First-principles data

Hf3S3Se2Te in P3m1 ((0001) in-plane biaxial strain of +2.25%, no out-of-plane cell relaxation) was studied in rVV10, where its lowest ω_opt(Γ) (< 0 if imaginary) equals 16.19 cm^-1.

As measured, AgCl (Fm-3m) has a volume of 21.33 Å³/atom (diffraction). rocksalt AgCl in Fm-3m was studied in r²SCAN+D3(BJ), where its volume equals 20.8 Å3/atom.

Within DFT (PBEsol), Ni2CoGa in F-43m is found to have a net magnetization of 0.42 μ_B/atom.

As measured, LiZnAs (F-43m) has a band gap of 1.51 eV (300 K, optical absorption edge). Within DD-r²SCANH, half-Heusler LiZnAs in F-43m is found to have a calculated minimum direct energy gap of 1.611 eV.

Within PET-OMAD-S+D3(BJ) (machine-learned potential), Sb4SSeTe4 in Pm is found to have a volume of 27.4 Å3/atom.

Within r2SCAN meta-GGA, NbSi4C5 in P3m1 is found to have a formation energy from the elements of -0.17 eV atom⁻¹.

MgAl2TiO6 in R3 (-3.6% uniaxial strain along [0001], other dimensions held) was studied in TASK, where its calculated minimum direct energy gap equals 4.395 eV.

Within N12, Ge2SSeTe2 in Imm2 is found to have a formation energy from the elements of 0.07 eV atom⁻¹.

Na2PbBr4 in Cmmm was studied in DD-RSH-CAM, where its calculated E_g equals 5.30 eV.

Within r2SCAN meta-GGA, CdPbPAs in R3m (remark: metallic, and in good metals electrons carry most of the heat; the lattice part leaves out scattering by electrons, so may be too high) is found to have a lowest ω_opt(Γ) (< 0 if imaginary) of 39.22 cm^-1, a lattice thermal conductivity (κ_xx + κ_yy + κ_zz)/3 at 300 K of 9.914 W m⁻¹ K⁻¹, an in-plane (⊥ c) lattice thermal conductivity at 300 K of 11.88 W m⁻¹ K⁻¹, a c-axis component of the lattice thermal conductivity tensor at 300 K of 5.976 W m⁻¹ K⁻¹ and an orientation-averaged phonon thermal conductivity at 300 K for isotopically pure material of 10.04 W m⁻¹ K⁻¹.

B3PAsSb in P3m1 (at a pressure of 8 GPa) was studied in r2SCAN meta-GGA, where its calculated minimum direct energy gap equals 1.931 eV.

Cu3In in Pm-3m (cell parameters taken from Cu3Al) was studied in r2SCAN meta-GGA, where its average nearest-neighbour interatomic distance equals 2.576 angstrom and its ⟨d_NN⟩ (In site, 12-fold coordination) equals 2.576 angstrom.

TiSi2O6 in P-31m was studied in r2SCAN meta-GGA, where its static dielectric constant ε_0 equals 27.8.

Within r2SCAN meta-GGA, Al2BiSbTe4 in P2/m (at 2 GPa) is found to have a lowest ω_opt(Γ) (< 0 if imaginary) of -27.42 cm^-1.

Tl2Ga2Se3Te in R3m (+2.4% (0001) biaxial strain) was studied in r²SCAN+D3(BJ), where its lowest ω_opt(Γ) (< 0 if imaginary) equals 17.47 cm^-1.

Within WC, CsRbHCl in R3m (remark: without LO-TO splitting) is found to have a highest phonon wavenumber at q = 0 (without LO–TO splitting) of 548 cm^-1.

Within DFT (PBEsol), Zr8Pd in I4/mmm (cell parameters taken from Ta8Pd) (remark: without LO-TO splitting) is found to have a highest phonon wavenumber at q = 0 (without LO–TO splitting) of 231 cm^-1.

TiIrP in F-43m was studied in MGGAC, where its hole effective mass (harmonic mean over directions) equals 0.505 mₑ.

Within r²SCAN+D3(BJ), SbP3 in P1 is found to have a DOS near E_F (about ±0.4 eV) of 0.084 states/eV per atom and a highest Γ-point phonon frequency of the simulation cell of 445.8 cm^-1.

BeSnPAs in Cc was studied in TASK, where its electron band mass equals 0.31 mₑ.

YFI2 in P63/mmc (+1.5% biaxial strain in the (11-20) plane) was studied in rVV10, where its lowest ω_opt(Γ) (< 0 if imaginary) equals 14.23 cm^-1.

Within HSE06 hybrid DFT, Nb2VMn in Fm-3m (remark: doubtful: a missing or small moment may come from starting with too little spin, or none) is found to have a formation energy from the elements of 0.38 eV atom⁻¹.

Within r2SCAN meta-GGA, CoCuNi2 in P2/m is found to have a bulk modulus B_0 of 201 GPa.

CdI2-type SiS2 in P-3m1 (+0.75% uniaxial strain along [11-20]) was studied in rev-vdW-DF2, where its strain energy E_s equals 0.588 meV atom⁻¹ and its axial stress under uniaxial loading (tensile positive) equals 1.362 GPa.

In experiments on TiAl3 (tI8, I4/mmm), the bulk modulus is 105.6 GPa (polycrystal, average of single-crystal constants). Within DFT (PBEsol), cubic TiAl3 is found to have a bulk modulus B_0 of 112 GPa.

ScInS2 in R3m ((0001) in-plane biaxial strain of -3.6%, no out-of-plane cell relaxation) was studied in BLYP, where its strain energy E_s equals 23.06 meV atom⁻¹ and its mean in-plane normal stress in the tension-positive convention equals -4.441 GPa.

Cu2CdGeS2Se2 in C2 was studied in MS-PBEl (remark: doubtful: it includes the strain energy of another functional's geometry), where its formation energy from the elements equals -0.30 eV atom⁻¹.

Within PET-MAD-S 1.6 (machine-learned potential), Li2CuBi in Cmcm is found to have a volume of 19.9 Å3/atom.

Within HSE12+SOC, PtZn2 in I4/mmm (cell parameters taken from PtAu2) (remark: doubtful) is found to have a mean magnitude of the group velocity on the Fermi surface of 9.734 10⁵ m/s.

Po3TeSe8 in C2 was studied in HSE06+D3(BJ), where its hole effective mass (harmonic mean over directions) equals 0.226 mₑ, its highest Γ-point phonon frequency of the simulation cell equals 220.2 cm^-1 and its formation energy referenced to the C2 phases of TeSe2 and PoSe2 equals 4.138 meV atom⁻¹.

Within RS-DDH, Cu4Ta3NbO12 in C2 is found to have a calculated E_g of 3.18 eV.

Within r2SCAN meta-GGA, Ru3RhSn8 in P422 (+2% (100) biaxial strain) is found to have a DOS near E_F (about ±0.4 eV) of 0.533 states/eV per atom, a strain energy E_s of 11.22 meV atom⁻¹ and a mean in-plane normal stress in the tension-positive convention of 4.365 GPa.